DFT results

compound & space group & system & theory & result & experimental value \\
\hline
SrGaGeH & P3m1 & +3% biaxial strain in the (0001) plane, other dimensions held & GGA-PBEsol & avg. NN distance rNN 2.147 Å; minimum first-shell coordination distance d_min of Ga 1.746 Å; maximum first-shell Ga–neighbour separation r_max 1.746 Å & - \\
fluorite-type PbF2 & - & - & GGA-PBE & calculated band-gap energy 4.42 eV & band gap 5.0 eV (CaF2 type, approximate) \\
rock-salt NaF & Fm-3m & -1% uniaxial strain along [110] & GGA-PBE & me* 0.56 mₑ & - \\
indium aluminum nitride (In2AlN3) & Imm2 & constrained to the Ga2AlN3 lattice & GGA-PBEsol & me* 0.18 mₑ & - \\
rock-salt CaSe & Fm-3m & at 4 GPa & GGA-PBEsol & cell length a 5.738 Å; crystallographic density Dx 4.185 g cm⁻³; avg. NN distance rNN 2.869 Å; minimum first-shell coordination distance d_min of Se 2.869 Å; maximum first-shell Se–neighbour separation r_max 2.869 Å; volumetric strain -6.455 % & CaSe (cubic, Fm-3m) at ambient pressure: density 3.8 g/cm³ (298 K); CaSe (rocksalt, Fm-3m) at ambient pressure: a = 5.91 Å \\
V & Im-3m & -0.75% biaxial strain in the (110) plane & r²SCAN & average DOS within approximately ±0.2 eV of the Fermi level 1.657 states/eV per atom; Fermi velocity averaged over the Fermi surface 4.137 10⁵ m/s; direction-averaged Drude plasma frequency 8.247 eV; directionally averaged resistivity–mean free path product 3.486 10⁻¹⁶ Ω m²; total energy per atom referenced to zero strain 0.709 meV per atom; mean in-plane stress (negative in compression) -0.965 GPa & unstrained V (Im-3m): plasma energy 5.2 eV \\
InAlN2 & R3m & -3% biaxial strain in the (0001) plane & GGA-PBEsol & elastic stiffness constant C13 105.8 GPa; elastic stiffness constant C33 401.8 GPa; elastic stiffness constant C44 54.62 GPa; total energy per atom referenced to zero strain 25.79 meV per atom; mean in-plane stress (negative in compression) -11.07 GPa; Voigt-Reuss-Hill Poisson ratio ν_VRH 0.326 & - \\
lithium antimonide (Li3Sb) & Fm-3m & uniaxial strain ε = +1% along [111] & revTPSS & atomic volume 17.2 Å3/atom & unstrained Li3Sb (Fm-3m): volume 17.75 Å³/atom (diffraction) \\
fcc Ti & - & - & GGA-PBE & atomic volume 17.4 Å3/atom & Ti (P63/mmc): volume 17.66 Å³/atom (diffraction) \\
body-centered cubic W & - & - & r²SCAN & average DOS within approximately ±0.2 eV of the Fermi level 0.390 states/eV per atom; Fermi velocity averaged over the Fermi surface 8.567 10⁵ m/s & - \\
fcc Ca & Fm-3m & (001) in-plane biaxial strain of -1.5% & MEAM (force field) & total energy per atom referenced to zero strain 1.213 meV per atom; mean in-plane stress (negative in compression) -0.309 GPa & - \\
2H-AlCuO2 & P63/mmc & - & DFT-LDA & atomic volume 9.7 Å3/atom & volume 9.99 Å³/atom (diffraction) \\